Simulation summary

Bi2Sb2Se3Te3 (P-1), neutral Bi-on-Sb antisite, 30-atom cell, from the pure elements
functional: r2SCAN+D4
remark: doubtful: it includes the strain energy of another functional's geometry
defect formation energy: -0.31 eV

cubic ReO3, W on the Re site (W_Re), 1/8 substitution
functional: PBEsol
remark: doubtful
substitutional energy: -2.40 eV

trigonal Ta3Nb3C2B4 (P-3m1, trigonal), O on the C site (O_C), 1/6 substitution
functional: PBEsol
density of states within about 0.4 eV of the Fermi energy: 0.278 states/eV per atom

monoclinic MgCd3O4 (Pm, monoclinic)
functional: HSE06@PBE
computed VBM–CBM gap: 1.40 eV

MgTe3 (P-421m), (100) surface, 15.5 Å film
functional: r2SCAN
remark: doubtful: the cells may differ in a second way, such as a distortion that only some of them made, so their differences needn't come from the stated change
surface energy per unit area: -0.01 J m⁻²

orthorhombic ZrTiSi4 (Pmmn, orthorhombic)
functional: LDA
lattice parameter a: 3.566 Å
b lattice parameter: 3.585 Å
c-axis lattice parameter: 13.92 Å
crystallographic density D_x: 4.692 g/cm³
average nearest-neighbor distance: 2.508 Å
min. internuclear distance: 2.379 Å

(010) orthorhombic TiGeSi surface (Fdd2, orthorhombic), 4.3 Å thick
functional: CHGNet 0.3.0 (machine-learned potential)
surface energy per unit area: 0.92 J m⁻²

triclinic In2Ga2AsSb3 (P1, triclinic), Ti on the Ga site (Ti_Ga) (next to 4 Sb), 1/8 substitution
functional: r2SCAN+D3(BJ)
remark: doubtful: it includes the strain energy of another functional's geometry
substitutional energy: 0.83 eV

2H-SnS2
functional: HSEsol
computed smallest direct gap: 2.490 eV
experimental value: smallest direct gap 2.88 eV (optical measurement)

(11-20) trigonal CsKBr2 surface (P-3m1, trigonal), 4.7 Å thick
functional: PBEsol
EA: 1.74 eV

monoclinic Sn3SiO8 (P2, monoclinic)
functional: PBEsol
formation energy: -1.96 eV per atom

rhombohedral Ge2Si3 (R3m, rhombohedral), Al on the Si site (Al_Si) (site 5 of 6), 1/24 substitution
functional: MACE-MPA-0 (machine-learned potential)
substitutional energy: 0.18 eV